Computed values

With PET-MAD-S 1.6+D3(BJ) (machine-learned potential), we obtain for monoclinic Cu₂ZnSiS₄ [Pc] (+0.75% biaxial strain parallel to (001)) an energy relative to the unstrained cell of 0.947 meV/atom and a mean in-plane stress, positive in tension of 1.120 GPa.

With HSE06, we obtain for tetragonal La₂TaVO₈ [I4̄m2] a theoretical band gap of 5.0 eV.

With GGA-PBEsol, we obtain for rhombohedral Al₇P₂As₃Sb₂ [R3m] a mean electron mass of 0.34 m_e.

With HLE16, we obtain for rhombohedral ZnZrF₆ [R3̄] a mean electronic relative permittivity of 1.925, a long-wavelength refractive index (mean over directions) of 1.388 and a birefringence (extraordinary less ordinary index) of 0.000.

Calculations on cubic Na₂BiIO₆ [Fm3̄m] with GGA-PBEsol yield a lowest optical phonon at the zone centre (negative if imaginary) of -154.6 cm⁻¹, a mean electronic relative permittivity of 5.354, a long-wavelength refractive index (mean over directions) of 2.314 and a birefringence (extraordinary less ordinary index) of 0.000.

With PET-OMAD-S (machine-learned potential), we obtain for BiInS3 [P21/m] a mean lattice thermal conductivity at 300 K of 1.508 W/(m K) and a mean lattice thermal conductivity at 300 K with a single isotope of each element of 1.509 W/(m K).

Calculations on tetragonal TiAu₂ [I4/mmm] with HISS yield a volume of 17 Å³/atom. As measured, it has a volume of 16.74 Å³/atom (diffraction).

With GGA-PBEsol, we obtain for A15 Ta₃Pt a bulk modulus of 242 GPa.

Calculations on tetragonal BeHg₃S₄ [I4̄2m] with TASK yield a hole mass (harmonic mean over directions) of 0.320 m_e.

Calculations on orthorhombic Sn₅Ge₂Si₃ [Imm2] ((100) biaxial strain, ε_∥ = -2.4%, ε_⊥ = 0) with GGA-PBEsol yield a density of states within about 0.2 eV of the Fermi level of 0.125 states/eV per atom, an energy relative to the unstrained cell of 13.12 meV/atom and a mean in-plane stress, positive in tension of -3.360 GPa.

With r²SCAN, we obtain for tetragonal Pb₆ZnTe₇ [I4/mmm] a volume of 34 Å³/atom.

With r²SCAN, we obtain for cubic ErInCu₄ [F4̄3m] a net moment of 0.5 μB/atom.

Calculations on rhombohedral TaZrMoP₃ [R3] with GGA-PBEsol yield an energy of formation of -1.0 eV/atom.

Calculations on orthorhombic GaIn₃N₄ [Pmn2₁] with HSE06 yield a volume of 14 Å³/atom.

Calculations on 2H-WSe₂ (uniaxially strained by +1% along [112̄0], zero transverse strain) with HSEsol yield a theoretical smallest direct gap of 1.855 eV. Experimentally, unstrained WSe2 (P63/mmc) has a smallest direct gap of 1.69 eV (0 K, reflectance of the A exciton).

Calculations on cubic Cs₂PdCl₆ [Fm3̄m] with GGA-PBEsol yield a bulk modulus of 12 GPa.

With r²SCAN, we obtain for Cd3S2Se [Cmc21] a volume of 26 Å³/atom.

Calculations on K2HfCl2Br4 [C2/m] with DD-r²SCANH yield a theoretical smallest direct gap of 6.012 eV.

Calculations on trigonal Sr₃Ga₃Ge₂SbO₁₄ [P321] (-1.5% biaxial strain parallel to (0001)) with r²SCAN+D3(BJ) yield an energy relative to the unstrained cell of 3.389 meV/atom and a mean in-plane stress, positive in tension of -2.760 GPa.

Calculations on Li2ClBr [P-4m2] (at 0.5 GPa) with r²SCAN yield a lowest optical phonon at the zone centre (negative if imaginary) of 88.37 cm⁻¹, a mean electronic relative permittivity of 2.558, a long-wavelength refractive index (mean over directions) of 1.599 and a birefringence (extraordinary less ordinary index) of -0.001.

Calculations on triclinic Cs₃GaF₆ [P1̄] with GGA-PBEsol (remark: doubtful) yield a hole mass (harmonic mean over directions) of 4.164 m_e.

With WC, we obtain for trigonal Ti₂N [P3̄m1] a volume of 12 Å³/atom. In experiments on Ti2N (I41/amd), the volume is 12.58 Å³/atom (diffraction).

Calculations on orthorhombic TaVAu₆ [Cmmm] with HSE06 yield a theoretical band gap of 0.0 eV.

With HSE06, we obtain for CuGeAs2 [I-42d] a density of states within about 0.4 eV of the Fermi level of 0.382 states/eV per atom.